Ga$_{5}$InLaLi (P4/mmm, #123)
functional: DFT-PBEsol
mean atomic volume: 19.7 A^3/atom

Al$_{3}$GaH$_{12}$ (R$\bar{3}$m, #166)
functional: DFT-PBE
mean atomic volume: 11.9 A^3/atom

rutile HfO2 (P42/mnm)
functional: DFT-PBEsol
mean atomic volume: 12.3 A^3/atom
lab value: HfO2 (P21/c): volume 11.53 Å³/atom (diffraction)

tuite (Ca$_{3}$O$_{8}$P$_{2}$)
functional: revTPSS
mean atomic volume: 11.5 A^3/atom
lab value: volume 11.42 Å³/atom (diffraction)

wurtzite InSb
functional: DFT-PBEsol
mean atomic volume: 35.1 A^3/atom
lab value: InSb (F-43m): volume 33.85 Å³/atom (diffraction)

fcc Zr
functional: DFT-r2SCAN
mean atomic volume: 23.4 A^3/atom
lab value: Zr (Im-3m): volume 23.72 Å³/atom (diffraction)

OSn (Pmn2$_{1}$, #31)
functional: rev-vdW-DF2
mean atomic volume: 19.0 A^3/atom
lab value: OSn (P4/nmm): volume 18.13 Å³/atom (296 K, diffraction)

AuCuSn$_{2}$ (Pnnm, #58)
functional: PET-OMat-S (machine-learned potential)
mean atomic volume: 21.8 A^3/atom

Janus SSeSn (P3m1, #156)
functional: PBE+D3(BJ)
mean atomic volume: 23.9 A^3/atom

PdSnZr (F$\bar{4}$3m, #216)
functional: PW91
mean atomic volume: 21.8 A^3/atom
lab value: volume 21.05 Å³/atom (diffraction)

Hf$_{2}$O$_{8}$TiZr (Pm, #6)
functional: MACE-MPA-0 (machine-learned potential)
mean atomic volume: 11.6 A^3/atom

InTaO4 (Cmc21)
functional: MACE-MPA-0 (machine-learned potential)
remark: doubtful: it relaxed to a cell whose proportions differ from the given one's by over 8%
mean atomic volume: 13.7 A^3/atom
lab value: InTaO4 (P2/c): volume 11.98 Å³/atom (diffraction)

Ba$_{2}$OPbSr (P4/mmm, #123)
functional: PBE+D3(BJ)
mean atomic volume: 31.9 A^3/atom

NaSbSeTe (P2/m, #10)
functional: DFT (LDA)
mean atomic volume: 27.2 A^3/atom

Pt2GeSi (Pmc21)
functional: DFT-PBE
mean atomic volume: 16.2 A^3/atom

C$_{3}$HfTa$_{2}$ (I4/mmm, #139)
functional: DFT-PBEsol
mean atomic volume: 11.4 A^3/atom